With HSE06 hybrid DFT, we obtain for Ba₉Zr₈TeO₂₇ (space group Cm, #8) a calculated band gap of 2.59 eV.
Calculations on LuBi2ScO8 (space group C2/c) with r2SCAN meta-GGA yield a calculated band gap of 1.32 eV.
With r2SCAN+rVV10, we obtain for MgHg₄S₅ (space group I-4m2, #119) a calculated band gap of 0.37 eV.
With r2SCAN meta-GGA, we obtain for LiMg₄Zn₂AlTe₈ (space group I-4m2, #119) a calculated band gap of 1.63 eV.
With r2SCANh, we obtain for Sr2GeAs2 (space group Pmc21) a calculated band gap of 0.00 eV.
With DD-r2SCANH with spin-orbit coupling, we obtain for Ba₂AgNb₃O₁₀ (space group I-4m2, #119) a calculated band gap of 2.91 eV.
In experiments on CdSb2O6 (P-31m), the band gap is 3.48 eV (powder, diffuse reflectance). With r2SCAN meta-GGA, we obtain for CdSb₂O₆ (space group P-31m, #162) a calculated band gap of 2.42 eV.
With r2SCAN+U, we obtain for La₄FeGa₃O₁₂ (space group R-3c, #167) a calculated band gap of 2.69 eV.
With DD-r2SCANH with spin-orbit coupling, we obtain for GeSi₉ (space group R3m, #160) a calculated band gap of 0.99 eV.
Calculations on Cu16SiB15PSe31 (space group P1) with r2SCANh yield a calculated band gap of 2.08 eV.
With DD-r2SCANH with spin-orbit coupling, we obtain for Sr₂CaB₂N₄ (space group R-3m, #166) a calculated band gap of 4.16 eV.
With HSE06 hybrid DFT, we obtain for CeTh₆HfO₁₆ (space group F-43m, #216) a calculated band gap of 3.60 eV.
Calculations on TiGeO₄ (space group Cmcm, #63) with r2SCAN meta-GGA yield a calculated band gap of 1.89 eV.
With HSE06 hybrid DFT, we obtain for NaMgAlB26C6N20 (space group P3) a calculated band gap of 0.05 eV.
With GW (G0W0@r2SCAN), we obtain for Mg₁₅Hf₁₆OsN₃₂ (space group P-4m2, #115) (start: r²SCAN) a calculated band gap of 1.76 eV.
With r2SCAN meta-GGA, we obtain for NaCaBiMoO₆ (space group Pna2₁, #33) a calculated band gap of 3.05 eV.
With HSE06 hybrid DFT, we obtain for BaAlTaO₅ (space group Cmce, #64) a calculated band gap of 5.11 eV.
With r2SCANh, we obtain for MgAl₂Se₄ (space group R-3m, #166) a calculated band gap of 2.29 eV.
With HSE06 hybrid DFT, we obtain for barium zirconium selenide (space group Pnma, #62) a calculated band gap of 0.94 eV.
As measured, KVO3 (Pbcm) has a band gap of 3.1 eV (powder, 295 K, diffuse reflectance). Calculations on KVO3 (space group Pbcm) with HSE06 hybrid DFT yield a calculated band gap of 4.65 eV.
With r2SCAN+rVV10, we obtain for ZnHfN2 (space group P3m1) a calculated band gap of 2.64 eV.
Calculations on ZnGeTeO₆ (space group P312, #149) with r2SCAN meta-GGA yield a calculated band gap of 2.71 eV.
With r2SCAN meta-GGA, we obtain for K6Li4Ba5Mg5H30 (space group P1) a calculated band gap of 3.00 eV.
With BEEF-vdW, we obtain for ScNbF₇ (space group P4₂nm, #102) a calculated band gap of 0.49 eV.